According to r2SCAN+rVV10, a neutral Se vacancy in Cd2ZnSe3 (Imm2) (Se-rich) has an E_f of 2.86 eV. At the DFT-r2SCAN level, intermetallic BaZnIn (C2/m) shows an enthalpy of formation of -0.41 eV/atom. At the RPA, on RPBE's structures level, the (011̄1) face of Nb₂C (niobium carbide) (P3̄m1) shows an OH adsorption energy (RPA) of -2.30 eV. According to DFT-HSE06, alpha-GeTe (R3m) has a calculated energy band gap of 0.77 eV. Experiment gives it a band gap of 0.6 eV (distorted rock salt). According to r2SCANh, Sn₂₄Ge₇SiO₄₀ (P1) has a calculated energy band gap of 2.39 eV. According to r2SCAN+D4, Nb₄CuTe₂Se₆ (C2/m) has a crystal density of 6.70 g/cm3, a decomposition energy ΔEd (compound minus competing phases) of 44 meV/atom and a total density of states (TDOS) at EF of 0.44 per eV per atom. At the r2SCAN+rVV10 level, CuAu-type In₀.₅Ga₀.₅As shows an enthalpy of formation of -0.38 eV/atom. According to DFT-r2SCAN, the (112̄1) face of LaCu₃Se₃ (lanthanum copper selenide) (P3̄1m) has a valence band maximum below the vacuum level of 4.11 eV. According to DFT-HSE06, CuZn₂GaTe₄ (copper zinc gallium telluride) (I4̄) has a calculated min. direct gap of 1.54 eV and a calculated fundamental gap including spin–orbit effects of 1.28 eV. At the r2SCAN+U level, Na2MnSiO4 (Pc) shows a magnetic moment per atom of 0.00 μB per atom. At the DFT-HSE06 level, Mn4Ta2O9 (P-3c1) shows a calculated min. direct gap of 4.05 eV and a calculated fundamental gap including spin–orbit effects of 4.02 eV. When it is measured, the band gap is 3.5 eV (powder, UV-vis diffuse reflectance). According to r2SCAN+rVV10, MnHf₃S₈ (manganese hafnium sulfide) (R3̄m) has a magnetic moment per atom of 0.00 μB per atom. At the DFT-HSE06 level, ordered ZnTe₀.₂₅Se₀.₇₅ (R3m) shows a calculated min. direct gap of 1.52 eV. According to DFT-r2SCAN, the (101̄) face of TiNb₄C₄ (titanium niobium carbide) (C2/m) has an E_vac − EF of 3.89 eV. At the r2SCAN+rVV10 level, Hg7Cd24PdTe32 (P2) shows a crystal density of 6.26 g/cm3, a decomposition energy ΔEd (compound minus competing phases) of 30 meV/atom, a crystal binding energy relative to isolated atoms of 2.31 eV/atom and a total density of states (TDOS) at EF of 0.00 per eV per atom. At the DFT-HSE06 level, ZnCu₂GeTe₂S₂ (C2) shows a magnetic moment per atom of 0.00 μB per atom.